Q: What does DD-RSH-CAM give for the neutral O vacancy (VO) (2-fold site) in BaCa2As2O8 [#148] (calculated in a cell of 26 atoms)?
A: The calculated largest energy gap near the Fermi level is 5.918 eV and the calculated electronic gap between occupied and empty levels is 5.918 eV.

Task: estimate the DFT-HSE06 result for the neutral Al vacancy (VAl) (site 2 of 2) in ordered Sc0.625Al0.375N [#99] (calculated in a cell of 32 atoms) (remark: doubtful: the moment doesn't fit the electron count, so bands are partly filled on this k-mesh).
Answer: calculated largest energy gap near the Fermi level 0.249 eV, calculated electronic gap between occupied and empty levels 0.000 eV, total spin moment per cell 2.5 Bohr magnetons and largest single-site spin moment (m_max) 0.690 Bohr magnetons

Task: estimate the DFT-HSE06 result for the neutral N vacancy (VN) (site 4 of 4) in Y3Sc4InN8 [#115] (calculated in a cell of 32 atoms).
Answer: calculated largest energy gap near the Fermi level 0.709 eV and calculated electronic gap between occupied and empty levels 0.000 eV

Task: estimate the r²SCAN+rVV10 result for a neutral O interstitial (O_i) in ordered WS1.5Se0.5 [#44] (calculated in a cell of 24 atoms).
Answer: calculated largest energy gap near the Fermi level 0.717 eV and calculated electronic gap between occupied and empty levels 0.717 eV

Task: estimate the vdW-DF-C09 result for SnGe2N4 [#122].
Answer: calculated largest energy gap near the Fermi level 1.083 eV and calculated electronic gap between occupied and empty levels 1.083 eV

Q: What does DFT (LDA) give for neutral interstitial Mg (Mg_i) in MgPb3SnS5 [#8] (calculated in a cell of 30 atoms) (remark: doubtful)?
A: The calculated largest energy gap near the Fermi level is 0.467 eV.

Q: What does DFT-HSE06 give for a vanadium-on-Ge substitution in scheelite-type zirconium germanate (1 of 8 replaced) (remark: doubtful)?
A: The calculated largest energy gap near the Fermi level is 2.940 eV.

Task: estimate the DFT-HSE06 result for a Ca-on-Ta substitution (CaTa) in fergusonite lutetium tantalate [#15] (1 of 4 replaced).
Answer: calculated largest energy gap near the Fermi level 3.187 eV, calculated electronic gap between occupied and empty levels 0.258 eV, total spin moment per cell 3 Bohr magnetons and largest single-site spin moment (m_max) 0.704 Bohr magnetons

As measured, undoped InGaZnO4 (R-3m) has a band gap of 3.27 eV (powder, optical gap).
Q: What does DFT-HSE06 give for a Sn-on-In substitution (SnIn) in IGZO [#63] (1 of 4 replaced)?
A: The calculated largest energy gap near the Fermi level is 2.215 eV and the calculated electronic gap between occupied and empty levels is 0.000 eV.

Q: What does DFT-HSE06 give for a neutral Sb-on-As antisite in Ga5PAs2Sb2 [I-4m2] (30-atom cell)?
A: The calculated largest energy gap near the Fermi level is 0.886 eV and the calculated electronic gap between occupied and empty levels is 0.886 eV.

Q: What does DFT-r2SCAN give for KAgO2 [#47]?
A: The calculated largest energy gap near the Fermi level is 0.984 eV and the calculated electronic gap between occupied and empty levels is 0.984 eV.

Q: What does DFT-HSE06 give for a neutral La-on-Tl antisite (site 1 of 2) in RbLaTl2I6 [R3] (30-atom cell)?
A: The calculated largest energy gap near the Fermi level is 2.615 eV, the calculated electronic gap between occupied and empty levels is 0.817 eV, the total spin moment per cell is 2 Bohr magnetons and the largest single-site spin moment (m_max) is 0.503 Bohr magnetons.